DFT results

Crystal & Space group & Case & Method & Remark & Result & observed \\
\hline
AlB2-type vanadium diboride & P6/mmm, no. 191 & - & r2SCAN & - & density of states within about 0.2 eV of the Fermi energy 0.379 states/eV per atom; ⟨v_F⟩ 5.147 10⁵ m/s; isotropic shear modulus μ (Hill approximation) 257.6 GPa; Hill Young's modulus E_H 599.0 GPa; elastic constant C11 721.3 GPa; elastic constant C12 123.0 GPa & Young's modulus 510 GPa \\
W & Im-3m & - & PBE & - & density of states within about 0.2 eV of the Fermi energy 0.447 states/eV per atom; ⟨v_F⟩ 8.374 10⁵ m/s; isotropic shear modulus μ (Hill approximation) 150.7 GPa; Hill Young's modulus E_H 388.6 GPa; elastic constant C11 520.8 GPa; elastic constant C12 200.6 GPa & shear modulus 150 GPa, Young's modulus 407 GPa (wire), C11 523 GPa (cubic, single crystal, 298 K, adiabatic), C12 204.4 GPa (single crystal, 300 K) \\
hcp Zn & P63/mmc & +3% biaxial strain in the (11-20) plane & PBEsol & - & density of states within about 0.2 eV of the Fermi energy 0.215 states/eV per atom; ⟨v_F⟩ 13.58 10⁵ m/s; polarization-averaged intraband plasma energy 9.042 eV; directionally averaged resistivity–mean free path product 9.205 10⁻¹⁶ Ω m²; average in-plane normal stress (+ tensile, − compressive) 5.064 GPa & unstrained Zn (P63/mmc): plasma energy 10 eV \\
Al2Ge & I4/mcm, no. 140 & lattice fixed to that of Hf2Ge & PBE & - & density of states within about 0.2 eV of the Fermi energy 0.421 states/eV per atom & - \\
YAl2 & Fd-3m & - & r2SCAN & - & density of states within about 0.2 eV of the Fermi energy 0.532 states/eV per atom; polarization-averaged intraband plasma energy 3.703 eV; directionally averaged resistivity–mean free path product 17.69 10⁻¹⁶ Ω m² & - \\
hcp tin & - & - & r2SCAN & - & density of states within about 0.2 eV of the Fermi energy 0.495 states/eV per atom; ⟨v_F⟩ 13.05 10⁵ m/s; ΔE vs. the cubic diamond phase 243.4 meV atom⁻¹ & - \\
cubic Laves phase HfW2 & - & - & optB88-vdW & - & density of states within about 0.2 eV of the Fermi energy 0.436 states/eV per atom & - \\
orthorhombic copper diselenide & - & - & LDA & - & density of states within about 0.2 eV of the Fermi energy 0.460 states/eV per atom & - \\
zirconium monotelluride & P-6m2, no. 187 & - & r2SCAN+SOC & doubtful & density of states within about 0.2 eV of the Fermi energy 0.144 states/eV per atom & - \\
AlCu & P4/nmm & on the lattice of TiCu & LAK & - & density of states within about 0.2 eV of the Fermi energy 0.273 states/eV per atom; ⟨v_F⟩ 8.138 10⁵ m/s & - \\
Zr2HfN3 & P-3m1, no. 164 & - & r2SCAN & - & density of states within about 0.2 eV of the Fermi energy 0.301 states/eV per atom; isotropic shear modulus μ (Hill approximation) 162.3 GPa; Hill Young's modulus E_H 404.9 GPa; elastic constant C11 475.8 GPa; elastic constant C12 148.8 GPa; elastic constant C13 179.7 GPa & - \\
Ni2Ga3 & P-3m1, no. 164 & +2% biaxial strain parallel to (0001) & LDA+SOC & - & density of states within about 0.2 eV of the Fermi energy 0.295 states/eV per atom & - \\
Li2CuAs & P63/mmc, no. 194 & lattice fixed to that of Li2CuP & optB88-vdW & - & density of states within about 0.2 eV of the Fermi energy 0.083 states/eV per atom & - \\
rock-salt cadmium selenide & - & - & PBEsol & doubtful & density of states within about 0.2 eV of the Fermi energy 0.202 states/eV per atom & - \\
B2 ZrRu & - & - & PBE+SOC & - & density of states within about 0.2 eV of the Fermi energy 0.311 states/eV per atom; ⟨v_F⟩ 6.968 10⁵ m/s & - \\
Hf2Ge & I4/mcm, no. 140 & +1.5% biaxial strain parallel to (001) & PBE+SOC & - & density of states within about 0.2 eV of the Fermi energy 0.407 states/eV per atom & - \\
InGaAsP3 & P3m1 & - & r2SCAN & - & density of states within about 0.2 eV of the Fermi energy 0.124 states/eV per atom & - \\
ZrTiW2N4 & I-4m2, no. 119 & lattice fixed to that of ZrTiNb2N4 & revPBE & - & density of states within about 0.2 eV of the Fermi energy 0.567 states/eV per atom & - \\
infinite-layer CaCuO2 & - & pressurized to 20 GPa & PBEsol & - & density of states within about 0.2 eV of the Fermi energy 0.167 states/eV per atom; ⟨v_F⟩ 6.842 10⁵ m/s; polarization-averaged intraband plasma energy 4.654 eV; in-plane Drude plasma frequency 5.668 eV; Drude ħω_p (c-axis component) 0.852 eV; directionally averaged resistivity–mean free path product 16.48 10⁻¹⁶ Ω m² & - \\
TaWMoN3 & P3m1, no. 156 & - & PBEsol & - & density of states within about 0.2 eV of the Fermi energy 0.448 states/eV per atom; isotropic shear modulus μ (Hill approximation) 185.8 GPa; Hill Young's modulus E_H 478.8 GPa; elastic constant C11 656.9 GPa; elastic constant C12 186.4 GPa; elastic constant C13 244.2 GPa & - \\
anti-NiAs-type niobium mononitride & - & -2% biaxial strain parallel to (0001) & r2SCAN & - & density of states within about 0.2 eV of the Fermi energy 0.162 states/eV per atom; ⟨v_F⟩ 4.354 10⁵ m/s; polarization-averaged intraband plasma energy 2.918 eV; in-plane Drude plasma frequency 2.749 eV; Drude ħω_p (c-axis component) 3.228 eV; directionally averaged resistivity–mean free path product 27.74 10⁻¹⁶ Ω m² & NbN (Fm-3m): plasma energy 9.15 eV (film, Drude-Lorentz fit to a published dielectric function), plasma energy 7.17 eV (film, 295 K, Drude-Lorentz fit to published optical spectra) \\
Li3Al2 & R-3m, no. 166 & lattice fixed to that of Li3In2 & PBE & - & density of states within about 0.2 eV of the Fermi energy 0.222 states/eV per atom & - \\
hcp rhenium & - & - & WC & - & density of states within about 0.2 eV of the Fermi energy 0.781 states/eV per atom; polarization-averaged intraband plasma energy 7.778 eV; in-plane Drude plasma frequency 7.155 eV; Drude ħω_p (c-axis component) 8.895 eV; directionally averaged resistivity–mean free path product 5.800 10⁻¹⁶ Ω m²; basal-plane ρλ 6.814 10⁻¹⁶ Ω m² & - \\
Ta2VTiC2 & P3m1, no. 156 & - & PBEsol & - & density of states within about 0.2 eV of the Fermi energy 0.647 states/eV per atom; polarization-averaged intraband plasma energy 2.942 eV; in-plane Drude plasma frequency 3.083 eV; directionally averaged resistivity–mean free path product 14.24 10⁻¹⁶ Ω m²; basal-plane ρλ 13.20 10⁻¹⁶ Ω m²; ρλ along the c-axis 16.90 10⁻¹⁶ Ω m² & - \\
AlB2-type YB2 & P6/mmm & -2.4% biaxial strain in the (0001) plane & WC & - & density of states within about 0.2 eV of the Fermi energy 0.349 states/eV per atom; ⟨v_F⟩ 5.979 10⁵ m/s; energy relative to the unstrained structure 17.70 meV atom⁻¹; average in-plane normal stress (+ tensile, − compressive) -10.04 GPa & - \\
rock-salt tin arsenide & Fm-3m, no. 225 & - & PBE & - & density of states within about 0.2 eV of the Fermi energy 0.312 states/eV per atom; ⟨v_F⟩ 15.03 10⁵ m/s; polarization-averaged intraband plasma energy 8.873 eV; directionally averaged resistivity–mean free path product 9.289 10⁻¹⁶ Ω m² & - \\
yttrium hexaboride & Pm-3m, no. 221 & +1.5% biaxial strain parallel to (001) & r2SCAN & - & density of states within about 0.2 eV of the Fermi energy 0.121 states/eV per atom; energy relative to the unstrained structure 6.674 meV atom⁻¹; average in-plane normal stress (+ tensile, − compressive) 7.071 GPa & - \\
CaAl2Si2 & P-3m1, no. 164 & - & optB88-vdW & - & density of states within about 0.2 eV of the Fermi energy 0.118 states/eV per atom & - \\
TiGa3 & P4/mmm, no. 123 & - & r2SCAN & - & density of states within about 0.2 eV of the Fermi energy 0.599 states/eV per atom; ⟨v_F⟩ 4.918 10⁵ m/s; polarization-averaged intraband plasma energy 5.416 eV; in-plane Drude plasma frequency 5.516 eV; Drude ħω_p (c-axis component) 5.211 eV; directionally averaged resistivity–mean free path product 10.02 10⁻¹⁶ Ω m² & - \\
rock-salt NbC & Fm-3m & +1.6% biaxial strain in the (001) plane & PBEsol & - & density of states within about 0.2 eV of the Fermi energy 0.374 states/eV per atom; ⟨v_F⟩ 7.978 10⁵ m/s; polarization-averaged intraband plasma energy 7.433 eV; in-plane Drude plasma frequency 7.404 eV; Drude ħω_p (c-axis component) 7.490 eV; directionally averaged resistivity–mean free path product 7.212 10⁻¹⁶ Ω m² & - \\
MoSi2-type Ti2Pd & - & - & r2SCAN & - & density of states within about 0.2 eV of the Fermi energy 0.581 states/eV per atom; ⟨v_F⟩ 4.448 10⁵ m/s; polarization-averaged intraband plasma energy 4.568 eV; in-plane Drude plasma frequency 4.848 eV; Drude ħω_p (c-axis component) 3.948 eV; directionally averaged resistivity–mean free path product 11.34 10⁻¹⁶ Ω m² & - \\
L1₁-ordered PtCu & - & - & AM05 & - & density of states within about 0.2 eV of the Fermi energy 0.406 states/eV per atom; ⟨v_F⟩ 7.658 10⁵ m/s; polarization-averaged intraband plasma energy 7.184 eV; in-plane Drude plasma frequency 8.053 eV; Drude ħω_p (c-axis component) 5.013 eV; directionally averaged resistivity–mean free path product 7.963 10⁻¹⁶ Ω m² & - \\